Computed values

BaCdO₂ in No. 166 was studied in LAK, where its volume equals 17.4 Å³/atom. Measurements on BaCdO2 (Pnma) find a volume of 16.86 Å³/atom (diffraction).
Sc₃C₂ in No. 164 (at 15 GPa) was studied in LDA, where its volume equals 12.5 Å³/atom.
Within MACE-MPA-0 (machine-learned potential), SnSiSe₃ in No. 148 is found to have a volume of 24.9 Å³/atom.
Within HSE06, TiIn₄N₅ in No. 119 is found to have a volume of 14.8 Å³/atom.
Within PET-OMAD-S (machine-learned potential), CsK₃Cl₄ in No. 65 (biaxial ε∥ = +1.5%, (010) plane) is found to have a volume of 34.0 Å³/atom.
Within optB88-vdW, CaZnGe in P63/mmc is found to have a volume of 21.7 Å³/atom.
RbLiZnO₂ in No. 156 was studied in TM, where its volume equals 13.5 Å³/atom.
stannite copper zinc silicon sulfide was studied in PBEsol, where its volume equals 17.5 Å³/atom. As measured, Cu2ZnSiS4 (Pmn21) has a volume of 18.26 Å³/atom (296 K, diffraction).
BaHBrCl in Pm (+0.5% biaxial strain in the (001) plane) was studied in PBEsol, where its volume equals 26.0 Å³/atom.
Within BEEF-vdW, YPd in No. 63 is found to have a volume of 22.9 Å³/atom.
Within HSE06, Sn₄Ge₇Pb in No. 156 is found to have a volume of 28.3 Å³/atom.
NS₂O in No. 2 (at 6 GPa) was studied in rVV10, where its volume equals 14.7 Å³/atom.
Ba₂SrSnO in No. 123 was studied in r2SCAN, where its volume equals 31.0 Å³/atom.
Within PBEsol+D3(BJ), BaMgTe₂ in No. 8 is found to have a volume of 31.3 Å³/atom.
Within optPBE-vdW, antiperovskite Ca3SnO in Pm-3m (+2.25% biaxial strain in the (110) plane) is found to have a volume of 23.5 Å³/atom. In the lab, unstrained Ca3SnO (Pm-3m) shows a volume of 22.59 Å³/atom (diffraction).
Sn₂SiGe₅ in No. 8 (biaxial ε∥ = +1%, (001) plane) was studied in GFN1-xTB (tight binding), where its volume equals 25.9 Å³/atom.
Within WC, Sr₂CaInO in No. 123 is found to have a volume of 25.6 Å³/atom.
calcium pyrovanadate (Ca₂V₂O₇) in No. 2 was studied in r2SCAN, where its volume equals 13.1 Å³/atom.
Within PBEsol, Ir₂PtCuAl₄ in No. 21 is found to have a volume of 13.7 Å³/atom.
HfZr₃Ge₂N₂ in No. 156 was studied in PBEsol, where its volume equals 15.3 Å³/atom.
Within PET-OMAD-S (machine-learned potential), zinc-blende boron nitride (biaxial ε∥ = +1%, (111) plane) is found to have a volume of 6.0 Å³/atom. In the lab, unstrained BN (F-43m) shows a volume of 5.91 Å³/atom (diffraction).
Within MACE-MPA-0 (machine-learned potential), Sr₂PdH₄ in No. 139 is found to have a volume of 15.3 Å³/atom.
Ga₂SeS in No. 160 was studied in r2SCAN+D3(BJ), where its volume equals 23.0 Å³/atom.
Cd₃PClI₂ in No. 6 was studied in HSE06, where its volume equals 35.6 Å³/atom.